DFT results

According to r2SCAN+D3(BJ)-ATM, ordered In0.375Ga0.625Se [P3m1, no. 156] has a theoretical maximum bandgap in the neighbourhood of the Fermi energy of 0.989 eV and a theoretical E_LUMO − E_HOMO of 0.989 eV.
According to HSE06 hybrid DFT, Ba2SrTi3O9 [Cmm2, no. 35] has a theoretical maximum bandgap in the neighbourhood of the Fermi energy of 3.287 eV and a theoretical E_LUMO − E_HOMO of 3.287 eV.
When Sr3V2O8 (R-3m) is measured, the optical gap is 3.75 eV (powder, diffuse reflectance edge). At the DD-r2SCANH level, palmierite-type strontium orthovanadate shows a theoretical maximum bandgap in the neighbourhood of the Fermi energy of 6.368 eV and a theoretical E_LUMO − E_HOMO of 6.368 eV.
At the HSE06 hybrid DFT level, Na substituting for Ca in Ca2TeF2 [I4/mmm] (1 in 10) shows a theoretical maximum bandgap in the neighbourhood of the Fermi energy of 2.158 eV and a theoretical E_LUMO − E_HOMO of 0.000 eV.
According to HISS+SOC, GaAl2PAs2 [P3m1, no. 156] has a theoretical maximum bandgap in the neighbourhood of the Fermi energy of 2.078 eV and a theoretical E_LUMO − E_HOMO of 2.078 eV.
At the HSE06 hybrid DFT level, BaPbTi2O6 [Amm2, no. 38] shows a theoretical maximum bandgap in the neighbourhood of the Fermi energy of 3.472 eV and a theoretical E_LUMO − E_HOMO of 3.472 eV.
At the HSE06 hybrid DFT level, Cd2Hg3ZnSe6 [P3m1, no. 156] shows a theoretical maximum bandgap in the neighbourhood of the Fermi energy of 0.554 eV and a theoretical E_LUMO − E_HOMO of 0.554 eV.
According to DD-RSH-CAM, a N_{O} center (site 7 of 8) in LaCuW2O8 [P-1, no. 2] (substituted fraction x = 1/16) (remark: doubtful) has a theoretical maximum bandgap in the neighbourhood of the Fermi energy of 3.819 eV.
At the M05 level, a neutral Vac_{P} center (site 1 of 3) in ordered GaP0.375As0.625 [Cm, no. 8] (32-atom simulation cell) shows a theoretical maximum bandgap in the neighbourhood of the Fermi energy of 0.333 eV and a theoretical E_LUMO − E_HOMO of 0.000 eV.
Measurements on Sb2SeTe2 (R-3m) find a band gap of 0.34 eV (296 K, optical transmission). According to HSE06+D3(BJ), tetradymite-type Sb2SeTe2 [R-3m, no. 166] has a theoretical maximum bandgap in the neighbourhood of the Fermi energy of 0.290 eV and a theoretical E_LUMO − E_HOMO of 0.290 eV.
According to HSE06 hybrid DFT, Sn3SiO8 [Immm] has a theoretical maximum bandgap in the neighbourhood of the Fermi energy of 3.401 eV and a theoretical E_LUMO − E_HOMO of 3.401 eV.
Measurements on MoSSe (Janus 1H monolayer, P3m1) find an optical gap of 1.75 eV (monolayer, 77 K, photoluminescence). According to rev-vdW-DF2, a Re_{Mo} center (next to 3 S and 3 Se) in MoSSe [P3m1, no. 156] (substituted fraction x = 1/12) has a theoretical maximum bandgap in the neighbourhood of the Fermi energy of 0.527 eV and a theoretical E_LUMO − E_HOMO of 0.000 eV.
According to HSE06 hybrid DFT, Rb2NaCuF6 [Fm-3m, no. 225] has a theoretical maximum bandgap in the neighbourhood of the Fermi energy of 5.018 eV, a theoretical E_LUMO − E_HOMO of 3.896 eV and a highest spin moment of any atom of 1.213 μB.
At the r2SCAN+rVV10 level, Pb2HgS2I2 [C2/m, no. 12] shows a theoretical maximum bandgap in the neighbourhood of the Fermi energy of 2.404 eV and a theoretical E_LUMO − E_HOMO of 2.404 eV.
When undoped Cu2ZnSiS4 (orthorhombic, wurtzite-derived, Pmn21) is measured, the band gap is 2.94 eV. According to HSE06 hybrid DFT, a Br_{S} center (site 1 of 3) in wurtz-stannite copper zinc silicon sulfide (substituted fraction x = 1/16) has a theoretical maximum bandgap in the neighbourhood of the Fermi energy of 1.218 eV, a theoretical E_LUMO − E_HOMO of 1.218 eV, a total magnetization of the cell of 1 μB and a highest spin moment of any atom of 0.274 μB.
Measurements on undoped ZrO2 (phase not stated) find a band gap of 5.8 eV. At the HSE12s+SOC level, Pt substituting for Zr in ZrO2 [Pca21] (1 in 16) shows a theoretical maximum bandgap in the neighbourhood of the Fermi energy of 4.471 eV and a theoretical E_LUMO − E_HOMO of 4.471 eV.